manganotapiolite (manganese tantalate) by r2SCAN+U+rVV10 → formation energy from the elements -2.97 eV atom⁻¹
Hf2Nb2C3 in C2/m, (001) surface by r2SCAN → work function φ 3.58 eV
niobium diantimonide in C2/m, (010)-oriented surface by r2SCAN (remark: on (010), next to Nb) → dissociative adsorption barrier of gas-phase H$_{2}$ (r2SCAN) 0.145 eV, DFT-r2SCAN reaction barrier for H$_{2}$ dissociation from the adsorbed molecular precursor 0.62 eV, r2SCAN transition-state energy for H$_{2}$ dissociation 0.14 eV, r2SCAN energy of H$_{2}$ fragments coadsorbed on neighboring sites 0.05 eV
Pt$_{4}$Ag in R-3m by r2SCAN → incompressibility 229 GPa
AgLa2N in Cmcm by r2SCAN → formation energy from the elements -0.88 eV atom⁻¹
VCoPt$_{2}$ in P4/mmm, neutral cobalt vacancy (Vac$_{\mathrm{Co}}$) by r2SCAN → vacancy-induced change in total magnetic moment 1.44 μB
distrontium rhodate in I4/mmm by r2SCAN (remark: the magnetic order is undecided) → maximum magnetic moment on an individual atom 0.60 μB, magnetisation μ$_{0M}$ 0.14 T, magnitude of the spin polarization at the Fermi level 91 %, magnetic energy difference ΔE = E$_{other}$ − E$_{FM}$ (lowest-energy other order) 0.0 meV per magnetic atom
TaCoB in Pmmn by r2SCAN → formation energy from the elements -0.60 eV atom⁻¹
TbPdGa in Pnma by r2SCAN → D$_{calc}$ 9.47 g/cm3, energy relative to competing phases -37 meV atom⁻¹, total DOS at the Fermi energy 0.54 per eV per atom
KMgAs in P4/nmm by r2SCAN → D$_{calc}$ 2.85 g/cm3, energy relative to competing phases -122 meV atom⁻¹
YMg$_{8}$Cu$_{4}$ in I4/mmm, (001)-oriented surface by r2SCAN → work function φ 3.86 eV
ZrP$_{2}$S$_{7}$ in Fddd by r2SCAN+rVV10 → shear elastic modulus 14 GPa, Young's modulus (Y) 35 GPa
Th3Pd6As5 in Pmmn by r2SCAN → formation energy from the elements -0.99 eV atom⁻¹
FeIn$_{24}$Si$_{11}$S$_{36}$ in P1 by r2SCAN+rVV10 (remark: the magnetic order is undecided) → magnetization M 0.06 μ_B/atom
ZrTi$_{2}$Ga$_{5}$ in I4/mmm by r2SCAN → formation energy from the elements -0.54 eV atom⁻¹
TiPtAl in P6$_{3}$/mmc, (10-12)-oriented surface by PBEsol → work function φ 4.41 eV
GaSe in I4/mmm by r2SCAN+rVV10 → mean atomic volume 20.1 Å^3/atom; vs experiment: GaSe (P63/mmc): volume = 24.24 Å³/atom (diffraction)
Ca$_{7}$Zr$_{4}$TiO$_{16}$ in Cm by r2SCAN → mean atomic volume 13.0 Å^3/atom
Hf$_{3}$Se$_{2}$ in P6$_{3}$/mmc, (10-12)-oriented surface by r2SCAN+D4 → surface energy σ 1.71 J m-2
YNi$_{3}$P$_{2}$ in C2/m by r2SCAN → incompressibility 170 GPa
Ag16Ge7SiO24 in P1 by HSE06 → magnetization M 0.00 μ_B/atom
CeThSi$_{4}$ in I-4m2, (112)-oriented surface by RPBE → non-dissociative N$_{2}$ adsorption energy with the RPBE functional -0.12 eV
CuCd$_{2}$GaSe$_{4}$ in I-42m by HSE06+D3 → mean atomic volume 24.3 Å^3/atom
SrGeTeO$_{6}$ in P312 by TASK → calculated smallest vertical gap minus fundamental gap at the TASK level 0.19 eV